First-principles data

Co4Al3Si (P4/mmm) by r2SCAN meta-GGA → volume per atom 11.1 Å3/atom
breyite (CaSiO3) (P-1) by r2SCAN meta-GGA → volume per atom 12.5 Å3/atom [experiment: volume 13.23 Å³/atom (diffraction)]
tetragonal Ta4VC5 (I4/m) by revTPSS → volume per atom 10.7 Å3/atom
tetragonal Y5SiSe4 (I4/m) by r2SCAN meta-GGA → volume per atom 24.2 Å3/atom